First-principles data

Stillinger-Weber (force field) predicts that CdHgZnSe3 (P3m1) has a bulk modulus of 57 GPa. HSE06@PBE predicts that α-GeTe (R3m) has a theoretical band gap of 0.65 eV. When it is measured, the band gap is 0.6 eV (distorted rock salt). PBE predicts that WO3 (Pm-3m) has a shear modulus (Hill average) of 127.0 GPa, a Young's modulus (Hill average) of 322.5 GPa, an elastic constant C11 of 611.0 GPa, an elastic constant C12 of 44.06 GPa and an elastic constant C44 of 69.19 GPa. r²SCAN predicts that Cu2InAlO4 (Imm2, #44) (ε_biax = +0.5% in the (100) plane) has a theoretical smallest direct gap of 1.262 eV. PBE gives ScBa2NbO6 (P4/mmm, #123) (ε_biax = +4.5% in the (001) plane) (remark: doubtful) a hole mass (harmonic mean over directions) of 1.734 m_e. PBE predicts that vanadium aluminum carbide MAX phase (P63/mmc, #194) has a density of states within about 0.2 eV of the Fermi level of 0.577 states/eV per atom. HSE06@PBE gives ordered AlP0.5As0.5 (P3m1, #156) (at p = 1 GPa) a theoretical band gap of 2.30 eV. PBEsol gives β-Ge3N4 (P63/m) (+1.5% uniaxial strain along [1-100]) a mean electron mass of 0.25 m_e. PBEsol gives SrSnTi2O6 (P4/mmm, #123) a volume of 11.9 Å³/atom. PBE gives FeIn2 (Fmmm) a theoretical band gap of 0.00 eV. r2SCAN+D3(BJ) predicts that cubic lithium iodide (at p = 1 GPa) has a theoretical band gap of 5.01 eV. Experiment gives LiI (Fm-3m) at ambient pressure a band gap of 5.9 eV. TPSS gives Ca2HfRuO6 (C2/m) (on the lattice of Sr2HfRuO6) a density of states within about 0.2 eV of the Fermi level of 0.317 states/eV per atom, a spin polarisation near the Fermi level of -99.99 % and a largest spin moment on one atom of 1.423 μB. rev-vdW-DF2 predicts that a 2D form of V3SSe2Te3 (remark: doubtful) has a work function of 5.23 eV. SevenNet-0 (machine-learned potential) gives tetragonal barium peroxide a volume of 17.4 Å³/atom. In experiments on it, the volume is 16.52 Å³/atom (diffraction). PET-OMat-S (machine-learned potential) predicts that La2NAs (P3m1, #156) has a volume of 29.5 Å³/atom. PBE+D3(BJ) gives HfTe5 (hafnium pentatelluride) (Cmcm, #63) a lattice constant a of 3.957 Å, a lattice constant b of 14.31 Å, a lattice constant c of 13.61 Å, a density of 7.035 g/cm³ and a mean distance to the nearest neighbour of 2.891 Å. Experiment gives it a = 3.974, b = 14.492, c = 13.73 Å (diffraction, on the paper's own axes) and a density of 6.858 g/cm³ (X-ray lattice constants). LDA (VWN) predicts that alpha-tin selenide (Pnma, #62) (under uniaxial strain of +1.5% in the [010] direction) (remark: doubtful) has a hole mass (harmonic mean over directions) of 0.245 m_e. Experiment gives unstrained SnSe (Pnma) a hole mass of 0.35 m_e (photoemission). PBEsol predicts that MoPt (P4/mmm) has a lowest optical phonon at the zone centre (negative if imaginary) of 136.7 cm⁻¹. PBE+D3(BJ) predicts that Hf2ZrS6 (R-3, #148) (ε_biax = +1% in the (0001) plane) has an energy relative to the unstrained cell of 2.078 meV/atom and a mean in-plane stress, positive in tension of 1.609 GPa. rev-vdW-DF2 predicts that W2MoSi6 (C222, #21) (ε_biax = -1% in the (001) plane) has a volume of 13.4 Å³/atom. r²SCAN predicts that ordered Hf0.5Ti1.5N (Pmn21, #31) (ε_biax = +2.4% in the (001) plane) has a density of states within about 0.4 eV of the Fermi level of 0.495 states/eV per atom, an energy relative to the unstrained cell of 15.27 meV/atom and a mean in-plane stress, positive in tension of 7.856 GPa. PET-OMAD-S (machine-learned potential) gives Ba3SrZr2Nb2O12 (I4mm) (-0.5% uniaxial strain along [001]) an energy relative to the unstrained cell of 0.323 meV/atom and a uniaxial stress, positive in tension of -1.493 GPa. PBEsol predicts that InPS4 (I-4, #82) has a lowest optical phonon at the zone centre (negative if imaginary) of 85.04 cm⁻¹. PET-MAD-S 1.6 (machine-learned potential) gives ilmenite-type ZnSiO3 (R-3) an elastic constant C44 of 35.90 GPa. PBE predicts that Li3AsO4 (lithium arsenate) (Pnma, #62) (lattice fixed to that of Li3PO4) has a mean distance to the nearest neighbour of 1.775 Å and a mean distance from the As site to its 4 nearest neighbours of 1.710 Å. SevenNet-l3i5 (machine-learned potential) predicts that ScInO3 (Cm, #8) has a lowest optical phonon at the zone centre (negative if imaginary) of 60.37 cm⁻¹. PBE predicts that Sc2InN3 (Immm, #71) (under uniaxial strain of -2% in the [010] direction) has a longest distance from In to its first shell of neighbours of 2.375 Å and a mean transverse strain of 0.598 %. PW91 predicts that Fe5CuSe6 (R-3, #148) (ε_biax = +1.5% in the (0001) plane) has a net moment of 0.92 μB/atom. AM05 predicts that CoNi3Cu8 (Pm-3m, #221) has a density of states within about 0.4 eV of the Fermi level of 0.927 states/eV per atom, a spin polarisation near the Fermi level of -26.04 % and a largest spin moment on one atom of 1.480 μB. PET-MAD-S 1.6 (machine-learned potential) gives WRuC (R3m, #160) an energy of formation of 0.18 eV/atom. MACE-MPA-0 (machine-learned potential) predicts that ordered Ge0.3125Si0.6875 (Pm, #6) (+1% biaxial strain in (001), no Poisson relaxation) has an energy relative to the unstrained cell of 2.630 meV/atom and a mean in-plane stress, positive in tension of 1.937 GPa. optB86b-vdW gives Pb2TiZrO6 (Amm2, #38) (remark: doubtful: it includes the strain energy of another functional's geometry) an energy of formation of -2.64 eV/atom.